PBEsol gives La₂ScInN₄ (space group P4/mmm) a modulus of rigidity (Hill average) of 70.20 GPa, a Young's modulus (Voigt–Reuss–Hill average) of 181.0 GPa, a second-order elastic constant C11 of 211.3 GPa, a second-order elastic constant C12 of 101.5 GPa, a second-order elastic constant C13 of 104.9 GPa and a second-order elastic constant C33 of 244.9 GPa.
PBEsol gives ZrSnO₄ (space group I-4m2) a softest optical mode frequency at q = 0 (negative if unstable) of 137.9 1/cm, an average κ_L at room temperature of 17.22 W/m-K, a κ_lat ⊥ c at room temperature of 20.81 W/m-K and an isotopically pure lattice thermal conductivity κ_pure at room temperature, averaged over x, y and z of 17.49 W/m-K.
PBEsol gives Mg₂Zn₃SSe₄ (space group R3m) ((10-10) in-plane biaxial strain of -1.6%) (remark: without LO-TO splitting) a top zone-centre optical mode of 341 1/cm.
r²SCAN+D3(BJ) predicts that W₃S₅Se (space group P3m1) has a softest optical mode frequency at q = 0 (negative if unstable) of 20.80 1/cm.
WC gives Ca2MgTe2S (space group Immm) a volume per atom of 27.0 Å³/atom.
r2SCAN gives Mg₃SSe₂ (space group Immm) ((001) in-plane biaxial strain of -2%) a longest Se bond length in the first coordination shell of 2.743 angstrom and an out-of-plane strain normal to (001) of 1.144 %.
r2SCAN gives β-zirconium monosilicide (space group Cmcm) a volume per atom of 17.6 Å³/atom. In the lab, ZrSi (Cmcm) shows a volume of 17.49 Å³/atom (diffraction).
r2SCAN gives Ti₆IrBi (space group Pm-3) ((001) in-plane biaxial strain of +1.5%) a volume per atom of 17.2 Å³/atom.
MS2 predicts that CsMgBeCl₅ (space group P1) (remark: doubtful: it includes the strain energy of another functional's geometry) has a formation enthalpy of -1.86 eV/atom.
r2SCAN predicts that Ga5N2P2Sb (space group R3m) has a unit cell dimension a of 3.671 angstrom, a unit-cell parameter c of 46.35 angstrom, a mass per unit volume of 5.160 g/cm3 and a mean nearest-neighbour distance of 2.154 angstrom.
AM05+SOC predicts that CrRh4 (space group I4/m) (+1% uniaxial strain along [100]) has a density of states within about 0.2 eV of the Fermi energy of 1.138 states/eV per atom, a highest spin moment of any atom of 1.942 μB and a maximum on-site orbital magnetic moment (absolute value) of 0.017 μB.
DSH predicts that Mg₅ZnO₆ (space group P-3m1) has a theoretical minimum direct band gap of 7.016 eV.
r²SCAN+SOC gives Lu₆WS₁₂ (space group R-3) a hole effective mass m_h* harmonically averaged over directions of 0.504 m₀.
MACE-MPA-0 (machine-learned potential) gives Rb₂TaNbO₆ (space group Imm2) a volume per atom of 14.1 Å³/atom.
HSE06 predicts that CuSbSn (space group F-43m) (remark: doubtful: it includes the strain energy of another functional's geometry) has a formation enthalpy of 0.06 eV/atom.
LDA gives double perovskite Cs₂KInF₆ a volume per atom of 18.2 Å³/atom.
r²SCAN+SOC predicts that Rb₂AuI (space group Cmcm) has a volume per atom of 43.5 Å³/atom.
optB88-vdW gives CaInSnH (space group P3m1) (remark: without LO-TO splitting) a top zone-centre optical mode of 1141 1/cm.
HSE06 predicts that InAlP₂ (space group R3m) ((11-20) in-plane biaxial strain of +3%) has a theoretical band-gap energy of 1.70 eV. In the lab, In0.5Al0.5P (zincblende random alloy, F-43m) shows a smallest direct gap of 2.6 eV (film, low-temperature optical absorption).
HISS predicts that Al3BN3P (space group P3m1) has a theoretical minimum direct band gap of 3.145 eV.
r2SCAN gives Nb₂Fe₃Sn₂ (space group R3m) a softest optical mode frequency at q = 0 (negative if unstable) of 137.2 1/cm.
HSEsol predicts that TiCr₅ (space group C2/m) ((010) in-plane biaxial strain of -2.4%) has a volume per atom of 11.3 Å³/atom.
MACE-MPA-0 (machine-learned potential) predicts that Rh₂PdAl (space group P4/mmm) has a volume per atom of 14.4 Å³/atom.
HSEsol gives Zr2RuGe (space group P21/m) (on the lattice of Zr2CoGe) a theoretical band-gap energy of 0.00 eV.
r2SCAN predicts that NiAuCd₂ (space group R3m) has a volume per atom of 17.3 Å³/atom.
r2SCAN predicts that CaAgO₂ (space group P4/mmm) (with the lattice vectors of SrAgO₂) has a softest optical mode frequency at q = 0 (negative if unstable) of -102.3 1/cm.
GFN1-xTB (tight binding) gives Al₂GaAs₃ (space group R3) a modulus of rigidity (Hill average) of 29.09 GPa, a Young's modulus (Voigt–Reuss–Hill average) of 75.66 GPa, a second-order elastic constant C11 of 105.0 GPa, a second-order elastic constant C12 of 48.12 GPa, a second-order elastic constant C13 of 33.67 GPa and a second-order elastic constant C33 of 128.5 GPa.
optPBE-vdW gives BeGePAs (space group I212121) a conduction-band effective mass of 0.33 m₀.
PBEsol gives RuRh₅ (space group Cmmm) a formation enthalpy of 0.01 eV/atom.
r2SCAN predicts that Cs₂Li₃At₅ (space group C2/m) ((100) in-plane biaxial strain of +2.4%) has a theoretical minimum direct band gap of 3.512 eV.
PET-OMAD-S (machine-learned potential) predicts that Li₂PdSb (space group F-43m) has a volume per atom of 15.6 Å³/atom.
LDA gives silicon dioxide (space group I-42d) (under uniaxial strain of +2% in the [110] direction) an average electronic part of the relative permittivity of 2.213 and a zero-frequency electronic refractive index (directional average) of 1.488. Experiment gives unstrained SiO2 (phase not stated) an electronic permittivity of 2.3 (from n squared). Experiment gives unstrained SiO2 (tridymite) a refractive index of 1.47 (at 589 nm).